First-principles data

LaFeF6 (space group Fm-3m, No. 225) by SCAN => largest spin moment on one atom 4.307 μB
ZnCrF6 (space group R-3, No. 148), uniaxial strain ∥ [0001]: -2.4% by DFT (r2SCAN) => largest spin moment on one atom 1.730 μB, energy relative to the unstrained cell 1.500 meV/atom, uniaxial stress, positive in tension -1.624 GPa
Sr2Fe2OSe2F2 (space group I4/mmm, No. 139), at a pressure of 12 GPa by DFT (PBEsol) => largest spin moment on one atom 2.026 μB
VSn3 (space group I4/mmm, No. 139) by hybrid DFT (HSE06) (remark: doubtful: differences from other cells or methods may come from unequal k-meshes, smearings or other settings) => largest spin moment on one atom 3.159 μB
ScSbCo2O6 (space group R3, No. 146) by SCAN+rVV10 (remark: not the ground state) => largest spin moment on one atom 2.685 μB
NiGeO3 (space group R-3, No. 148) by r²SCAN+rVV10 => largest spin moment on one atom 1.681 μB
Ba2ErPO6 (space group Fm-3m, No. 225) by BLYP+U => largest spin moment on one atom 2.941 μB
ilmenite-type MnNiO3, -2% (0001) biaxial strain by hybrid DFT (HSE06) => largest spin moment on one atom 2.649 μB, energy relative to the unstrained cell 10.12 meV/atom, mean in-plane stress, positive in tension -8.807 GPa [measured: unstrained MnNiO3 (R-3): ordered moment = 2.2 μB (for Mn, neutron diffraction)]
CdHg2MnS4 (space group Cm, No. 8) by DFT (r2SCAN) (remark: not the ground state) => largest spin moment on one atom 4.372 μB
MnZn3Te4 (space group P-42m, No. 111) by DFT (r2SCAN) => largest spin moment on one atom 4.477 μB
InMnGaF6 (space group P312, No. 149), -3% (0001) biaxial strain by DFT (r2SCAN) => largest spin moment on one atom 4.411 μB, energy relative to the unstrained cell 8.330 meV/atom, mean in-plane stress, positive in tension -2.680 GPa
Ba2CrSbO6 (space group Fm-3m) by HISS => largest spin moment on one atom 2.636 μB
Ca5VO6 (space group C2/m, No. 12), uniaxial strain ∥ [010]: -2% by vdW-DF-C09 (remark: not the ground state) => largest spin moment on one atom 2.496 μB
ScFeB2O6 (space group R-3) by PBEsol+SOC (remark: not the ground state) => largest spin moment on one atom 4.049 μB, largest orbital moment on one atom, in size 0.018 μB
HfMn2S6 (space group P-3m1, No. 164) by DFT (r2SCAN) => largest spin moment on one atom 3.289 μB
LiFeBr4 (space group I-4, No. 82), cell parameters taken from LiFeCl4 by LAK => largest spin moment on one atom 3.868 μB
Ba2MnTeO6 (space group Fm-3m, No. 225), +1.5% (001) biaxial strain by DFT (r2SCAN) (remark: not the ground state) => largest spin moment on one atom 4.320 μB, energy relative to the unstrained cell 3.566 meV/atom, mean in-plane stress, positive in tension 2.643 GPa [measured: unstrained Ba2MnTeO6 (Fm-3m): ordered moment = 4.34 μB (for Mn, 2.1 K, neutron powder diffraction)]
VFeF6 (space group R-3), -2% biaxial strain in the (0001) plane by DFT (r2SCAN) => largest spin moment on one atom 4.098 μB
HfV2MoO6 (space group R3, No. 146) by r²SCAN+D3(BJ) (remark: doubtful) => largest spin moment on one atom 2.003 μB
stannite CuMn2InSe4, -0.75% (001) biaxial strain by DFT-LDA => largest spin moment on one atom 4.541 μB
Li2CrOCl5 (space group Cm, No. 8) by PBEsol+U => largest spin moment on one atom 1.254 μB
Ni2TaPO7 (space group Cm, No. 8) by DFT (r2SCAN) (remark: not the ground state) => largest spin moment on one atom 1.705 μB
Fr2Mn2BrCl5 (space group Amm2), +2.4% uniaxial strain along [100] by hybrid DFT (HSE06) (remark: not the ground state) => largest spin moment on one atom 4.623 μB
spinel Ni2GeO4, +1% (001) biaxial strain by DFT (PBEsol) => largest spin moment on one atom 1.562 μB, energy relative to the unstrained cell 1.771 meV/atom, mean in-plane stress, positive in tension 2.840 GPa [measured: unstrained Ni2GeO4 (spinel, Fd-3m): ordered moment = 2.2 μB (for Ni, neutron diffraction)]